V₈Pd in I4/mmm (at 3 GPa) was studied in GGA-PBEsol, where its mean atomic volume equals 13 Å³ per atom.
ordered RbI₀.₅Cl₀.₅ in Amm2 was studied in GGA-PBEsol, where its mean atomic volume equals 42 Å³ per atom.
La₂CoNiSe₆ in R3̄ was studied in HSE06, where its mean atomic volume equals 21 Å³ per atom.
Experiment gives BaCO3 (Pnma) a volume of 15.23 Å³/atom (diffraction). barium carbonate (BaCO₃) in Imm2 was studied in r2SCAN+D3(BJ), where its mean atomic volume equals 16 Å³ per atom.